Calculated properties

At the hybrid DFT (HSE06) level, the orthorhombic Ag2PO4(001) surface in Fddd (thickness t = 14.8 Å) shows a calculated band gap of 0.00 eV.
According to hybrid DFT (HSE06), the (001) surface of WCr in Imma (8.5 Å film) has a calculated band gap of 0.00 eV.
At the hybrid DFT (HSE06) level, the tetragonal BaAgSF(100) surface in P4/nmm (thickness t = 12.6 Å) shows a calculated band gap of 2.37 eV.
According to r2SCAN+SOC, Ta2W3Mo2 in R-3m has a calculated band gap of 0.00 eV.
According to DFT (r2SCAN), the (111) surface of Ti3In in Pm-3m (4.7 Å film) has a calculated band gap of 0.00 eV.
At the HSE12 level, the (001) surface of LiTiSi2O6 in C2/c (7.4 Å film) shows a calculated band gap of 1.85 eV.
According to HSEsol, the (100) surface of Ru3Rh in Imm2 (6.7 Å film) has a calculated band gap of 0.00 eV.
At the hybrid DFT (HSE06) level, the (110) surface of ScPdIn2 in C2/m (11.2 Å film) shows a calculated band gap of 0.00 eV.
At the hybrid DFT (HSE06) level, the monoclinic Sc5AsTe5(100) surface in C2/m (thickness t = 12.0 Å) shows a calculated band gap of 0.00 eV.
According to DFT-PBEsol, the hexagonal Sc4InGeC2(11-20) surface in P-6m2 (thickness t = 8.2 Å) has a calculated band gap of 0.00 eV.
According to DFT-PBEsol, monoclinic Ti2Ru3BiSb in Cm has a calculated band gap of 0.26 eV.
At the hybrid DFT (HSE06) level, Li2MgNi3H9 in P-3m1 shows a calculated band gap of 0.00 eV.
At the HISS level, the trigonal ordered Mg0.25Cd0.75Se0.75Te0.25(11-20) surface in P3m1 (thickness t = 6.5 Å) shows a calculated band gap of 2.92 eV.
According to DFT (r2SCAN), corundum-type In2S3 has a calculated band gap of 1.01 eV. Experiment gives In2S3 (beta, tetragonal, I41/amd) a band gap of 2.0 eV (single crystal, optical absorption).
According to HSE03, the monoclinic Y2NiSi2(010) surface in C2/m (thickness t = 8.3 Å) has a calculated band gap of 0.00 eV.
At the hybrid DFT (HSE06) level, a (010)-oriented film of HfAuN (film thickness ~10 Å, plane indexed on the ordered lattice, Ag replacing the outermost Au atoms) shows a calculated band gap of 0.00 eV.
At the HSE12s level, the rhombohedral RuPt(10-11) surface in R-3m (thickness t = 7.0 Å) shows a calculated band gap of 0.00 eV.
At the HISS level, the rhombohedral ordered In0.75Ga0.25P0.25Sb0.75(11-20) surface in R3m (thickness t = 6.6 Å) shows a calculated band gap of 0.92 eV.
According to DFT (r2SCAN), the (110) surface of Rh5CoAl4 in P4/mmm (6.3 Å film) has a calculated band gap of 0.00 eV.
According to hybrid DFT (HSE06), the tetragonal MgNi2Si2(100) surface in I4/mmm (thickness t = 11.4 Å) has a calculated band gap of 0.00 eV.
According to hybrid DFT (HSE06), the tetragonal TaNiAl2(110) surface in P4/mmm (thickness t = 10.0 Å) has a calculated band gap of 0.00 eV.
At the DFT (LDA) level, the rhombohedral La2CuSi(11-20) surface in R3m (thickness t = 6.3 Å) shows a calculated band gap of 0.00 eV.
At the hybrid DFT (HSE06) level, RuGeSi in P4/nmm shows a calculated band gap of 0.00 eV.
At the WC level, trigonal ordered BaAl0.5Ga1.5O4 in P3 shows a calculated band gap of 3.34 eV.
At the HSE12 level, a (001)-oriented film of IrSbAs (film thickness ~9 Å, plane indexed on the ordered lattice, P replacing the outermost As atoms) shows a calculated band gap of 0.00 eV.
At the hybrid DFT (HSE06) level, ErIr2Si2 in I4/mmm shows a calculated band gap of 0.00 eV.
According to hybrid DFT (HSE06), a (100)-oriented film of Au6AgIn2 (thickness ≈ 9 Å, Cu substituted for the outermost In) has a calculated band gap of 0.00 eV.
According to HSE12s, Pt5PdCu6 in P2/m has a calculated band gap of 0.00 eV.
According to hybrid DFT (HSE06), TaNb2Ge6 in C222 has a calculated band gap of 0.00 eV.
According to HLE16, a nanosheet of orthorhombic PdGeS3 in Cmc21 (3 monolayers) (remark: doubtful: the cell may not be fully relaxed) has a calculated band gap of 0.83 eV.
At the HSE12 level, orthorhombic Ga3PAs2 in Cmc21 shows a calculated band gap of 1.81 eV.
At the HISS level, the orthorhombic ordered Cd0.2Hg0.8Se0.2Te0.8(010) surface in Imm2 (thickness t = 9.1 Å) shows a calculated band gap of 1.54 eV.